Calculated properties

With r2SCAN+U, we obtain for CuRbO2 (Cmcm) a shear modulus of 16 GPa and a Young's modulus of 42 GPa. Calculations on HgBaS2 (Pmc2_1) with r2SCAN+rVV10 yield a volume of 28 Å³/atom. In experiments on it, the volume is 27.86 Å³/atom (296 K, diffraction). With r2SCAN, harmonic, we obtain for CrB-type RuTh a lowest optical phonon at Γ (negative if imaginary) by r2SCAN of 73 cm⁻¹, a highest phonon at Γ without the LO shift by r2SCAN of 148 cm⁻¹, a lowest phonon among the waves that double the cell (negative if imaginary) by r2SCAN of 20 cm⁻¹, a most imaginary phonon (negative, or 0 if there is none) by r2SCAN of 0 cm⁻¹, a top of the phonon spectrum by r2SCAN of 168 cm⁻¹ and a mean phonon frequency by r2SCAN of 99 cm⁻¹. Calculations on Mn3GeO6 (R3) with r2SCAN+U yield a largest atomic moment of 4.12 μB, a magnetisation of 0.34 T and a lead of parallel spins over the best other order of -30 meV per magnetic atom.